- Cd3HgTe4 [P-43m], +1% biaxial strain in the (001) plane: BLYP E_strain 0.679 meV atom⁻¹, direction-averaged in-plane stress σip (positive for tension) 0.300 GPa
- trigonal CsKHfF6 [P3m1, trigonal]: PBEsol E_f -3.5 eV per atom
- tetragonal Cs2PbSnCl6 [P4/m, tetragonal], under uniaxial strain of -2% in the [110] direction: PBE effective mass of electrons 0.27 m₀
- trigonal K2As2SnS6 [P-3, trigonal], in the unit cell of Tl2As2SnS6: PBEsol ⟨dNN⟩ 2.460 Å, mean bond length between the K site and its 7 nearest neighbours 3.231 Å
- tetragonal LiBGeO4 [I-4, tetragonal]: PBEsol E_f -2.2 eV per atom
- orthorhombic ordered SnS0.5Se0.5 [Amm2, orthorhombic], biaxial ε∥ = -1%, (001) plane: rev-vdW-DF2 mean atomic volume 25 A^3/atom
- BiSbTe3, 2D sheet: PBEsol ionization potential (IP) 5.2 eV
- rhombohedral NaYbSe2 [R-3m, rhombohedral]: HSEsol (remark: 4f levels left out) calculated electronic band gap 2.6 eV; vs expt.: band gap = 1.9 eV (optical absorption)